According to GGA-PBEsol, Sn9Si2C in P3m1 (-0.8% uniaxial strain along [1-100]) has an average volume per atom of 29 Å³ per atom. According to HSE03, Nb₃Ru₄In in R3̄m, no. 166 has an average volume per atom of 16 Å³ per atom. At the PET-OMAD-S (machine-learned potential) level, TiAu₄ in I4/m, no. 87 (uniaxial [100] strain of +1.5%) shows an average volume per atom of 17 Å³ per atom. According to GGA-PBEsol, Ti₂MoCo₆Al₃ in P4/mmm, no. 123 has an average volume per atom of 12 Å³ per atom. According to SevenNet-l3i5 (machine-learned potential), NaAu₃ZrTe₄ in Ima2, no. 46 has an average volume per atom of 32 Å³ per atom. According to CHGNet 0.3.0+D3(BJ) (machine-learned potential), Ca₂NiPtO₆ in P3̄m1, no. 164 has an average volume per atom of 12 Å³ per atom. At the PET-OMAD-S (machine-learned potential) level, InB₆N₄As₃ in Imm2, no. 44 shows an average volume per atom of 10 Å³ per atom. At the r²SCAN+D3(BJ) level, C₈H₁₂N₄ in P1̄, no. 2 (uniaxial [001] strain of -1.2%) shows an average volume per atom of 9 Å³ per atom. When unstrained C8H12N4 (P-1) is measured, the volume is 9.86 Å³/atom (183 K, diffraction).